Calculated properties

formula	space group	system	theory	remark	result	measured
ordered MgS₀.₅Se₀.₅(112̄0) surface	R3m	slab thickness = 18.2 Å	GGA-PBE	-	EA 3.58 eV	-
S₄SeSn₃Te₃Ti	Cm	-	GGA-PBEsol	-	average volume per atom 26.2 Å3/atom	-
Cu3Ir	Pm-3m	-	LDA	-	formation energy per atom 0.12 eV per atom	-
TiIrSi2	Pmn21	(100) surface, 5.9 Å film	GGA-PBE	-	work function 4.45 eV	-
strontium titanium trioxide (SrTiO₃)	P4/mmm	N_O (site 2 of 2), 16.7% N doping, +1% biaxial strain in the (001) plane	GGA-PBEsol	-	unit-cell parameter a 3.935 angstrom; lattice constant c 3.930 angstrom; mean dopant–neighbour distance over the 2 closest atoms 1.975 angstrom; relative variation of the volume per atom 1.595 %	-
AlCu₃In₂O₆	C2/m	-	MACE-MPA-0+D3(BJ) (machine-learned potential)	-	bulk modulus K 136 GPa	-
alpha-elemental bismuth	-	-	MACE-MPA-0 (machine-learned potential)	-	average volume per atom 37.0 Å3/atom	volume 35.07 Å³/atom (78 K, diffraction)
alpha-lithium metagallate	-	N_O, on 1 of 14 sublattice sites	r²SCAN	-	unit-cell parameter a 2.933 angstrom; lattice constant c 14.32 angstrom; mean dopant–neighbour distance over the 6 closest atoms 2.122 angstrom; relative variation of the volume per atom 0.870 %	-
Sr2TiSnO6	P4/mmm	-	r²SCAN	-	average volume per atom 12.7 Å3/atom	-
Si₄TiW(010) surface	Amm2	slab thickness = 5.0 Å	GGA-PBEsol	-	work function 4.73 eV	-
ordered Ta₀.₂₅Nb₀.₇₅SSe	P3m1	V_Nb (q = 0) (site 1 of 3), 36-atom supercell, referenced to the pure elements	PET-OMAD-S (machine-learned potential)	doubtful: it includes the strain energy of another functional's geometry	E_f 5.10 eV	-
ordered CsAuI₂.₅Cl₀.₅	I4mm	-	MACE-MPA-0 (machine-learned potential)	-	average volume per atom 43.9 Å3/atom	-
Ag	-	(111) film, about 10 Å thick, with Au for the outermost Ag	r²SCAN	doubtful	work function 5.06 eV	-
ordered Sn₀.₅Ge₀.₅Se₀.₅Te₀.₅	R3m	-	optB88-vdW	doubtful	hole effective mass (harmonic mean over directions) 0.157 m0	-
Cu3SbSe4	I-42m	(100) surface, 11.5 Å film	GGA-PBE	-	mean NN distance 2.404 angstrom; film thickness measured between the outermost atomic centers 10.96 angstrom; shortest interatomic distance 2.335 angstrom	-
LaYTe6	Amm2	sheet, 1 layer	PBE+D3(BJ)	-	work function 4.84 eV	-
CeMg2Si2-type As₂BaPd₂	-	Sb_As, x_Sb = 8.33%	GGA-PBEsol	-	D(E) averaged from about 0.4 eV below to about 0.4 eV above EF 0.508 states/eV per atom	-
Fe3PtPd4Ni4	Pm	Ag substituting for Pd (next to 4 Fe, 2 Ni, 4 Pd and 2 Pt), 25% Ag	GGA-PBE	-	unit-cell parameter a 5.451 angstrom; b-axis lattice constant 3.626 angstrom; lattice constant c 8.597 angstrom; mean dopant–neighbour distance over the 12 closest atoms 2.737 angstrom; relative variation of the volume per atom 1.426 %	-
CuNi	-	film with its surfaces parallel to the (101) planes, ~8 Å slab cut parallel to the {111} planes of the cubic parent structure	RPBE	doubtful	D(E) averaged from about 0.2 eV below to about 0.2 eV above EF 1.190 states/eV per atom	-
disilver monofluoride (Ag₂F)	P3̄m1	(112̄0)-oriented surface, slab thickness = 4.3 Å	LDA	-	D(E) averaged from about 0.2 eV below to about 0.2 eV above EF 0.242 states/eV per atom	-
MoN₄Nb₂Ti	P3m1	Nb_Mo (q = 0), 32-atom host supercell	GGA-PBE	-	D(E) averaged from about 0.4 eV below to about 0.4 eV above EF 0.410 states/eV per atom	-
SnSSe	P-3m1	under -0.8% of biaxial strain in the (0001) plane (on the ordered crystal's own axes)	HSE	-	computed largest spacing between adjacent energy levels near the Fermi level 1.446 eV; computed gap between the highest occupied and lowest unoccupied levels 1.446 eV	SnSSe (alloy, P-3m1): band gap 1.59 eV (nanostructure, diffuse reflectance)
thallium gallium ditelluride (TlGaTe₂)	I4/mcm	(100)-oriented surface, slab thickness = 4.2 Å	PET-OMAD-S (machine-learned potential)	-	surface energy per unit area 0.21 J/m^2	-
NiAs-type chromium(II) telluride	-	-	HSE	-	computed Eg 0.00 eV	band gap 0 eV (B8_1 (NiAs type), metallic, no gap)
ordered Sn₀.₂₅Si₀.₂₅Ge₀.₅(110) surface	I4̄2d	H-passivated thin film, t = 4.2 Å	HSE06@PBE	-	ionization energy 5.28 eV	-
ordered Si₀.₅Ge₀.₅(112̄0) surface	P6̄m2	H-passivated thin film, t = 5.9 Å	r²SCAN	-	distance between the slab's top and bottom atomic planes, not counting H 3.863 angstrom; shortest distance between non-H atoms 2.355 angstrom	-
Hf₃O₈W	P4̄m2	-	GGA-PBEsol	-	average volume per atom 10.6 Å3/atom	-
ordered Cs₀.₅Rb₀.₅CuHfN₂	I4̄2m	-	GGA-PBE	-	average volume per atom 19.5 Å3/atom	-
Be4TeSe3	P-43m	-	PBE+D3(BJ)	-	hole effective mass (harmonic mean over directions) 0.330 m0	-
ordered Ta₀.₅Nb₀.₅	Pm3̄m	-	vdW-DF-cx	-	D(E) averaged from about 0.4 eV below to about 0.4 eV above EF 1.326 states/eV per atom; Hill shear modulus 49.05 GPa; E_VRH 135.9 GPa; mixing enthalpy (reference states: Nb and Ta, both in space group Im3̄m) -0.860 meV atom⁻¹; ν_VRH 0.386; longitudinal wave speed cL in a polycrystal 4.534 km/s	-
chromium(III) tantalate (CrTaO₄)	Cmmm	(010)-oriented surface, slab thickness = 6.6 Å	GGA-PBE	doubtful: it includes the strain energy of another functional's geometry	surface energy per unit area 0.52 J/m^2	-
B₂CoNi(100) surface	C2/m	slab thickness = 10.8 Å	GGA-PBEsol	-	surface energy per unit area 2.47 J/m^2	-